First-principles data

formula	symmetry	system	functional	remark	result	expt.
GaBNP	P3m1, no. 156	-	PBEsol	-	frequency of the lowest Γ-point optical mode (negative values denote imaginary frequencies) 155.5 1/cm; direction-averaged lattice contribution to the thermal conductivity at 300 K 136.7 W m⁻¹ K⁻¹; lattice thermal conductivity κ⊥ (normal to c) at 300 K 158.5 W m⁻¹ K⁻¹; c-axis κ_lat at 300 K 93.24 W m⁻¹ K⁻¹; average lattice thermal conductivity of the isotopically pure crystal at 300 K 145.4 W m⁻¹ K⁻¹	-
Rb2H4SeSI2	Pmm2, no. 25	-	r2SCAN+D3(BJ)-ATM	-	conduction-band effective mass 0.41 m_0	-
TiRu2NiAl2	Cmmm	on the lattice of TiRu2RhAl2	PBEsol	without LO-TO splitting	highest optical phonon frequency at Γ 338 1/cm	-
Mo3TiZr2N6	P312, no. 149	-	PET-OMat-S (machine-learned potential)	without LO-TO splitting	highest optical phonon frequency at Γ 589 1/cm	-
wurtzite CdS	-	uniaxial strain ε = +1% along [0001]	Stillinger-Weber (force field)	-	mean atomic volume 25.0 A^3/atom	unstrained CdS (P63mc): volume 25.12 Å³/atom (diffraction)
Sn2CdZnBa2	C2/m, no. 12	-	r2SCAN+SOC	-	density of states within about 0.4 eV of the Fermi energy 0.277 states/eV per atom	-
L12 Rh3V	-	uniaxial strain ε = -0.75% along [111]	HSE12	-	calculated band gap Eg 0.00 eV	-
SnSrS2	P4/mmm, no. 123	lattice parameters set to CaSnS2 values	PBEsol	-	frequency of the lowest Γ-point optical mode (negative values denote imaginary frequencies) -57.93 1/cm	-
Rh2Pt	Cmcm, no. 63	-	rSCAN	-	density of states within about 0.2 eV of the Fermi energy 1.834 states/eV per atom	-
CuNi3Ti4	Pmmm, no. 47	-	r2SCAN	-	frequency of the lowest Γ-point optical mode (negative values denote imaginary frequencies) -94.89 1/cm	-
Hf5Ga2C3	R-3m	-	PBEsol	-	density of states within about 0.2 eV of the Fermi energy 0.237 states/eV per atom; VRH shear modulus G 120.2 GPa; VRH-averaged elastic modulus E 288.6 GPa; elastic modulus C11 343.6 GPa; elastic modulus C12 80.84 GPa; elastic modulus C13 80.06 GPa	-
SrPbCl4	P4/mmm	-	DD-r2SCANH	-	calculated band gap Eg 5.52 eV	-
CsRb2LaI6	R3	-	r2SCAN	-	mean atomic volume 56.6 A^3/atom	-
PdNb2Si2	Immm, no. 71	-	PBEsol+DMFT	-	largest lasting magnetic moment of any d shell in the paramagnetic regime 0.050 Bohr magnetons; largest instantaneous d-electron local moment 1.733 Bohr magnetons; ratio of the quasiparticle effective mass to the band mass 1.091	-
Sn2NaAgI6	R3, no. 146	-	SevenNet-0 (machine-learned potential)	-	VRH shear modulus G 4.18 GPa; VRH-averaged elastic modulus E 11.11 GPa; elastic modulus C11 15.56 GPa; elastic modulus C12 7.94 GPa; elastic modulus C13 7.85 GPa; elastic modulus C33 18.61 GPa	-
BaCa2LaNi	P4/mmm	-	PBEsol	-	mean atomic volume 35.3 A^3/atom	-
Ga2Sb	P6_3/mmc, no. 194	uniaxial strain ε = -1.2% along [0001]	PBEsol	-	frequency of the lowest Γ-point optical mode (negative values denote imaginary frequencies) 20.77 1/cm	-
B2 CoSi	-	-	r2SCAN	-	mass per unit volume 6.860 g/cm3; mean distance to the closest neighbouring atom 2.392 Å; cell parameter a 2.762 Å; minimum nearest-neighbour distance for Co 2.392 Å	CoSi (cubic, P213): density 6.6 g/cm³
RhAgRb2F6	Fm-3m, no. 225	-	DD-r2SCANH	-	calculated band gap Eg 5.64 eV	-
stannite-type CdCu2SiTe4	-	+3% equibiaxial strain in (110)	PBEsol	-	elastic strain energy 14.88 meV/atom; average in-plane stress (tensile positive) 2.839 GPa	-
ZnRuSr	P-6m2, no. 187	-	r2SCAN	-	E_form 0.20 eV atom⁻¹	-
RuCrTa2	Fm-3m, no. 225	-	HSE06	-	E_form -0.23 eV atom⁻¹	-
PTaO4	Cm, no. 8	-	r2SCAN+D3(BJ)-ATM	-	directional harmonic mean hole mass ⟨1/mh*⟩⁻¹ 1.750 m_0	-
CdPb4STe4	R-3m, no. 166	-	r2SCAN	without LO-TO splitting	highest optical phonon frequency at Γ 188 1/cm	-